compound & space group & system & experiment & functional & remark & highest phonon wavenumber at q = 0 (without LO–TO splitting) [cm-1] \\
\hline
Ti2FeIr2PdTl2 & P-4m2 & - & - & DFT-r2SCAN & without LO-TO splitting & 248 \\
Mg4S2SeTe & I-42m & - & - & PET-MAD-S 1.6 (machine-learned potential) & without LO-TO splitting & 318 \\
YScN2 & R-3m & - & - & DFT-PBEsol & without LO-TO splitting & 590 \\
W3CP & Cmcm & - & - & SevenNet-l3i5 (machine-learned potential) & doubtful: it relaxed to a cell whose proportions differ from the given one's by over 8%; without LO-TO splitting & 570 \\
SiH3BrClF & Pnma & - & - & r2SCAN+D3(BJ) & without LO-TO splitting & 2305 \\
Zr2AuAl & I4/mmm & - & - & DFT-PBEsol & without LO-TO splitting & 314 \\
Ta2SiC & P6_3/mmc & - & - & PET-OMAD-S (machine-learned potential) & without LO-TO splitting & 643 \\
MgAuSb & F-43m & +2% biaxial strain in the (001) plane & - & PET-OMAD-S (machine-learned potential) & without LO-TO splitting & 206 \\
Co8Ag & I4/mmm & - & - & MACE-MPA-0 (machine-learned potential) & without LO-TO splitting & 231 \\
LaW2SiGeC & P4mm & - & - & DFT-HSE06 & without LO-TO splitting & 584 \\
InCo2AsP & Fmm2 & - & - & MACE-MPA-0 (machine-learned potential) & doubtful: it relaxed to a cell whose proportions differ from the given one's by over 8%; without LO-TO splitting & 272 \\
AuCdAlTe3 & Cm & - & - & DFT-PBEsol & without LO-TO splitting & 317 \\
CClN & R3m & - & CClN (Pmmn): highest zone-centre phonon = 2210 cm⁻¹ (polycrystal, 78 K, Raman) & rVV10 & without LO-TO splitting & 2173 \\
In3AlAs2Sb2 & Pmm2 & - & - & DFT-PBEsol & without LO-TO splitting & 318 \\
Mo2Co3Al & P63/mmc & - & - & PET-OMat-S (machine-learned potential) & without LO-TO splitting & 480 \\
YFeC2 & Amm2 & - & - & DFT-r2SCAN & doubtful; without LO-TO splitting & 1222 \\